YZn3Ga4 (P4/mmm, no. 123) was studied in r2SCAN-L, where its V/N equals 18 Å³/atom.
Within DFT-LDA, Ga2Se2Te (I4_1md, no. 109) ((100) in-plane biaxial strain of +4.5%) is found to have a V/N of 29 Å³/atom. When unstrained Ga2Se2Te (I41md) is measured, the volume is 28.26 Å³/atom (diffraction).
Y3ScO (Pm-3m, no. 221) was studied in OFR2, where its V/N equals 23 Å³/atom.
Within r²SCAN, La2PtAl3 (R-3m, no. 166) is found to have a V/N of 21 Å³/atom.
Within HISS+SOC, TaWPt6 (P-6m2) is found to have a V/N of 15 Å³/atom.
ordered ZnSe0.8Te0.2 (I-4m2, no. 119) ((100) in-plane biaxial strain of +1%) was studied in HSEsol, where its V/N equals 24 Å³/atom.
Within MACE-MPA-0 (machine-learned potential), Rb2K2OBr2 (I4/mmm, no. 139) is found to have a V/N of 34 Å³/atom.
Within HISS, Ta4CO (C2/m) is found to have a V/N of 13 Å³/atom.
HfTaPt4 (Cmmm, no. 65) was studied in r²SCAN, where its V/N equals 17 Å³/atom.
ScMnAsO (P4/nmm, no. 129) was studied in HISS (remark: doubtful), where its V/N equals 16 Å³/atom.
Within r²SCAN, Sr2RuCdO6 (C2/m, no. 12) is found to have a V/N of 13 Å³/atom.
Within PET-MAD-S 1.6 (machine-learned potential), Au2Al (C2/m, no. 12) is found to have a V/N of 17 Å³/atom.